First-principles data

A slab cut parallel to the (100) plane of NbIr2Cu (~8 Å slab cut parallel to {110} of the tetragonal parent structure, with Ag occupying the outermost Cu sites) was studied in HSE06, where its theoretical electronic band gap equals 0.00 eV.

Within PET-MAD-S 1.6 (machine-learned potential), the (10-10) surface of La3Rh2AgIn3 in P-62m (13.1 Å thick layer) is found to have an E_surf of 1.08 J/m².

K3Ta2PbO9 in P-3m1 was studied in TM, where its density of electronic states g(E) within roughly 0.4 eV on either side of the Fermi level equals 0.457 states/eV per atom.

TiAl5 in C2/m was studied in HSE06 (remark: doubtful: it includes the strain energy of another functional's geometry), where its formation energy equals -0.15 eV atom⁻¹.

Within MACE-MPA-0 (machine-learned potential), Ca6Sn2O in P-3m1 is found to have a formation energy of -1.10 eV atom⁻¹.

Within PBEsol, ZrAg5 in P4/mmm is found to have a mean atomic volume of 17.4 A^3/atom.

Within MACE-MPA-0 (machine-learned potential), Cr4Ru in I4/m is found to have a Voigt–Reuss–Hill shear modulus of 104.4 GPa, a Young's modulus (Voigt–Reuss–Hill average) of 268.2 GPa, an elastic stiffness constant C11 of 344.9 GPa, an elastic stiffness constant C12 of 144.5 GPa, an elastic stiffness constant C13 of 132.6 GPa and an elastic stiffness constant C33 of 363.8 GPa.

P substituting for N (site 2 of 3) in Ga2AlN3 in Cc (1 in 24) was studied in CAM-B3LYP, where its theoretical maximum gap around the Fermi energy equals 6.470 eV and its theoretical energy separation between the highest filled and lowest empty states equals 6.470 eV. As measured, Ga2AlN3 (alloy, P63mc) has a band gap of 4.09 eV (film, photoluminescence peak).